Computed values

With MACE-MPA-0+D3(BJ) (machine-learned potential), we obtain for BaS2 [C2/c, no. 15] a mean atomic volume of 29.4 Å3/atom. Experiment gives it a volume of 29.04 Å³/atom (diffraction). Calculations on NiPtCo2Al8 [P422, no. 89] with r2SCAN yield a mean atomic volume of 14.4 Å3/atom. With PET-OMAD-S (machine-learned potential), we obtain for AuInTe2 [R3m, no. 160] a mean atomic volume of 32.9 Å3/atom. Calculations on Co3Ge2 [P-6m2, no. 187] with PBEsol yield a mean atomic volume of 12.5 Å3/atom. With PBEsol, we obtain for Na2Ag2TeSe [P4mm, no. 99] a mean atomic volume of 23.0 Å3/atom. Calculations on SrAgCoAs2 [P4/nmm, no. 129] with PBE yield a mean atomic volume of 19.5 Å3/atom. Calculations on Mg2ZnCl6 [C2/m, no. 12] with PET-OMat-S+D3(BJ) (machine-learned potential) yield a mean atomic volume of 21.8 Å3/atom. Calculations on PtSn4-type IrSn4 with PET-OMat-S (machine-learned potential) yield a mean atomic volume of 23.7 Å3/atom. As measured, IrSn4 (I41/acd) has a volume of 22.66 Å³/atom (diffraction).